* ordered Sn$_{0.375}$Si$_{0.625}$ (space group P$\bar{4}$m2): DFT-PBEsol stiffness matrix element C44 51.13 GPa, Poisson's ratio (Voigt–Reuss–Hill average) 0.248, H$_{V}$ (empirical estimate) 6.216 GPa, longitudinal wave velocity of the polycrystalline aggregate 5.460 km s⁻¹, transverse sound velocity v$_{t}$ of the polycrystalline aggregate 3.162 km s⁻¹, elastic Debye temperature θ$_{D}$ 357.2 K
* CuIr (space group P4/mmm): DFT-r2SCAN stiffness matrix element C44 107.7 GPa, direction-averaged Drude plasma frequency 7.614 eV, bare in-plane plasma frequency ω$_{p}$,ab 8.232 eV, c-axis Drude plasma frequency 6.195 eV, orientation-averaged ρλ product 4.412 10⁻¹⁶ Ω m², basal-plane ρλ 4.009 10⁻¹⁶ Ω m²
* ScInN2 (space group R-3m): PET-OMat-S (machine-learned potential) stiffness matrix element C44 74.32 GPa, Poisson's ratio (Voigt–Reuss–Hill average) 0.273, longitudinal wave velocity of the polycrystalline aggregate 6.899 km s⁻¹, transverse sound velocity v$_{t}$ of the polycrystalline aggregate 3.856 km s⁻¹, elastic Debye temperature θ$_{D}$ 553.9 K
* L12 ScPt$_{3}$: DFT-PBEsol stiffness matrix element C44 134.5 GPa, Poisson's ratio (Voigt–Reuss–Hill average) 0.294, longitudinal wave velocity of the polycrystalline aggregate 4.698 km s⁻¹, transverse sound velocity v$_{t}$ of the polycrystalline aggregate 2.535 km s⁻¹, elastic Debye temperature θ$_{D}$ 338.4 K
* MoAl$_{2}$ (space group P6/mmm): PET-OMat-S (machine-learned potential) stiffness matrix element C44 52.98 GPa, Poisson's ratio (Voigt–Reuss–Hill average) 0.292, longitudinal wave velocity of the polycrystalline aggregate 6.681 km s⁻¹, transverse sound velocity v$_{t}$ of the polycrystalline aggregate 3.620 km s⁻¹, elastic Debye temperature θ$_{D}$ 485.6 K
* B2 CaCd (space group Pm$\bar{3}$m): DFT (LDA) stiffness matrix element C44 36.21 GPa, Poisson's ratio (Voigt–Reuss–Hill average) 0.269, longitudinal wave velocity of the polycrystalline aggregate 3.794 km s⁻¹, transverse sound velocity v$_{t}$ of the polycrystalline aggregate 2.134 km s⁻¹, elastic Debye temperature θ$_{D}$ 240.6 K
* Ga$_{2}$AlBN$_{4}$ (space group P$\bar{4}$2m): PET-OMat-S+D3(BJ) (machine-learned potential) stiffness matrix element C44 183.7 GPa, Poisson's ratio (Voigt–Reuss–Hill average) 0.234, H$_{V}$ (empirical estimate) 21.33 GPa, longitudinal wave velocity of the polycrystalline aggregate 9.001 km s⁻¹, transverse sound velocity v$_{t}$ of the polycrystalline aggregate 5.303 km s⁻¹, elastic Debye temperature θ$_{D}$ 822.1 K
* YGaN2 (space group P-4m2): PET-MAD-S 1.6 (machine-learned potential) stiffness matrix element C44 48.20 GPa, Poisson's ratio (Voigt–Reuss–Hill average) 0.361, longitudinal wave velocity of the polycrystalline aggregate 6.083 km s⁻¹, transverse sound velocity v$_{t}$ of the polycrystalline aggregate 2.835 km s⁻¹, elastic Debye temperature θ$_{D}$ 389.2 K
* CsCl-type rhodium aluminide: DFT-PBEsol stiffness matrix element C44 120.4 GPa, Poisson's ratio (Voigt–Reuss–Hill average) 0.297, longitudinal wave velocity of the polycrystalline aggregate 6.502 km s⁻¹, transverse sound velocity v$_{t}$ of the polycrystalline aggregate 3.496 km s⁻¹, elastic Debye temperature θ$_{D}$ 492.7 K
* LiYTe2 (space group R-3m): PET-OMAD-S (machine-learned potential) stiffness matrix element C44 19.06 GPa, Poisson's ratio (Voigt–Reuss–Hill average) 0.202, longitudinal wave velocity of the polycrystalline aggregate 3.346 km s⁻¹, transverse sound velocity v$_{t}$ of the polycrystalline aggregate 2.045 km s⁻¹, elastic Debye temperature θ$_{D}$ 222.7 K
* half-Heusler HfPtGe (space group F-43m): DFT (LDA) stiffness matrix element C44 85.90 GPa, Poisson's ratio (Voigt–Reuss–Hill average) 0.329, longitudinal wave velocity of the polycrystalline aggregate 4.468 km s⁻¹, transverse sound velocity v$_{t}$ of the polycrystalline aggregate 2.256 km s⁻¹, elastic Debye temperature θ$_{D}$ 284.2 K
* potassium tetrabromopalladate(II) (space group P4/mmm): PET-OMAD-S (machine-learned potential) stiffness matrix element C44 5.95 GPa, Poisson's ratio (Voigt–Reuss–Hill average) 0.253, longitudinal wave velocity of the polycrystalline aggregate 2.404 km s⁻¹, transverse sound velocity v$_{t}$ of the polycrystalline aggregate 1.381 km s⁻¹, elastic Debye temperature θ$_{D}$ 142.3 K
* PtCuAl$_{2}$ (space group P4/mmm): PET-OMat-S (machine-learned potential) stiffness matrix element C44 70.94 GPa, Poisson's ratio (Voigt–Reuss–Hill average) 0.367, longitudinal wave velocity of the polycrystalline aggregate 4.766 km s⁻¹, transverse sound velocity v$_{t}$ of the polycrystalline aggregate 2.187 km s⁻¹, elastic Debye temperature θ$_{D}$ 304.2 K
* Mg$_{2}$Ni$_{3}$B (space group R$\bar{3}$m): SevenNet-0 (machine-learned potential) stiffness matrix element C44 36.18 GPa, Poisson's ratio (Voigt–Reuss–Hill average) 0.342, longitudinal wave velocity of the polycrystalline aggregate 6.209 km s⁻¹, transverse sound velocity v$_{t}$ of the polycrystalline aggregate 3.041 km s⁻¹, elastic Debye temperature θ$_{D}$ 446.1 K
* AlB$_{2}$N$_{3}$ (space group I$\bar{4}$m2): PET-MAD-S 1.6 (machine-learned potential) stiffness matrix element C44 249.5 GPa, Poisson's ratio (Voigt–Reuss–Hill average) 0.192, H$_{V}$ (empirical estimate) 34.75 GPa, longitudinal wave velocity of the polycrystalline aggregate 13.23 km s⁻¹, transverse sound velocity v$_{t}$ of the polycrystalline aggregate 8.165 km s⁻¹, elastic Debye temperature θ$_{D}$ 1384 K
* CuNiAl$_{2}$ (space group Fm$\bar{3}$m): DFT (LDA) stiffness matrix element C44 122.2 GPa, Poisson's ratio (Voigt–Reuss–Hill average) 0.316, longitudinal wave velocity of the polycrystalline aggregate 6.506 km s⁻¹, transverse sound velocity v$_{t}$ of the polycrystalline aggregate 3.378 km s⁻¹, elastic Debye temperature θ$_{D}$ 493.3 K
* TaWMo2 (space group F-43m): DFT-PBEsol stiffness matrix element C44 103.5 GPa, direction-averaged Drude plasma frequency 7.097 eV, orientation-averaged ρλ product 8.444 10⁻¹⁶ Ω m², Poisson's ratio (Voigt–Reuss–Hill average) 0.308, longitudinal wave velocity of the polycrystalline aggregate 5.466 km s⁻¹, transverse sound velocity v$_{t}$ of the polycrystalline aggregate 2.877 km s⁻¹
* fcc gold: BLYP stiffness matrix element C44 8.25 GPa, direction-averaged Drude plasma frequency 8.493 eV, orientation-averaged ρλ product 9.089 10⁻¹⁶ Ω m², Poisson's ratio (Voigt–Reuss–Hill average) 0.467, longitudinal wave velocity of the polycrystalline aggregate 2.580 km s⁻¹, transverse sound velocity v$_{t}$ of the polycrystalline aggregate 0.642 km s⁻¹ [lab value: C44 = 42 GPa (fcc, 298 K), plasma energy = 8.7 eV, Poisson's ratio = 0.42 (fcc, as drawn), longitudinal speed of sound = 3.25 km/s, transverse speed of sound = 1190 m/s (fcc)]
* AlWCN (space group P3m1): PET-MAD-S 1.6 (machine-learned potential) stiffness matrix element C44 54.26 GPa, Poisson's ratio (Voigt–Reuss–Hill average) 0.326, longitudinal wave velocity of the polycrystalline aggregate 6.465 km s⁻¹, transverse sound velocity v$_{t}$ of the polycrystalline aggregate 3.283 km s⁻¹, elastic Debye temperature θ$_{D}$ 482.2 K
* NaInF2 (space group R-3m): DFT-PBEsol stiffness matrix element C44 19.88 GPa, Poisson's ratio (Voigt–Reuss–Hill average) 0.323, longitudinal wave velocity of the polycrystalline aggregate 3.973 km s⁻¹, transverse sound velocity v$_{t}$ of the polycrystalline aggregate 2.030 km s⁻¹, elastic Debye temperature θ$_{D}$ 273.6 K
* NbRh (space group P4/mmm): PET-OMAD-S (machine-learned potential) stiffness matrix element C44 95.50 GPa, Poisson's ratio (Voigt–Reuss–Hill average) 0.345, longitudinal wave velocity of the polycrystalline aggregate 5.480 km s⁻¹, transverse sound velocity v$_{t}$ of the polycrystalline aggregate 2.667 km s⁻¹, elastic Debye temperature θ$_{D}$ 359.3 K
* KNbO$_{2}$ (space group P6$_{3}$/mmc): PET-OMAD-S (machine-learned potential) stiffness matrix element C44 67.31 GPa, Poisson's ratio (Voigt–Reuss–Hill average) 0.244, longitudinal wave velocity of the polycrystalline aggregate 6.889 km s⁻¹, transverse sound velocity v$_{t}$ of the polycrystalline aggregate 4.009 km s⁻¹, elastic Debye temperature θ$_{D}$ 571.7 K
* AlB2N2P (space group I-4m2): SevenNet-0 (machine-learned potential) (remark: doubtful: it relaxed to a cell whose proportions differ from the given one's by over 8%) stiffness matrix element C44 89.76 GPa, Poisson's ratio (Voigt–Reuss–Hill average) 0.312, H$_{V}$ (empirical estimate) 12.59 GPa, longitudinal wave velocity of the polycrystalline aggregate 9.639 km s⁻¹, transverse sound velocity v$_{t}$ of the polycrystalline aggregate 5.035 km s⁻¹, elastic Debye temperature θ$_{D}$ 804.6 K
* B1 strontium oxide: DFT-PBE stiffness matrix element C44 54.40 GPa, Poisson's ratio (Voigt–Reuss–Hill average) 0.232, longitudinal wave velocity of the polycrystalline aggregate 5.689 km s⁻¹, transverse sound velocity v$_{t}$ of the polycrystalline aggregate 3.360 km s⁻¹, elastic Debye temperature θ$_{D}$ 426.8 K [lab value: C44 = 56 GPa (single crystal, single-crystal ultrasonics), Poisson's ratio = 0.235 (isotropic average of measured elastic constants), longitudinal speed of sound = 5.674 km/s (300 K, Hill average of single-crystal elastic constants), transverse speed of sound = 3.423 km/s (rock salt, single crystal, 298 K, Hill average from single-crystal constants, ultrasonic pulse), Debye temperature = 437.8 K (rock salt, 298 K, from elastic constants, Hill average of single-crystal elastic constants, ultrasonic pulse)]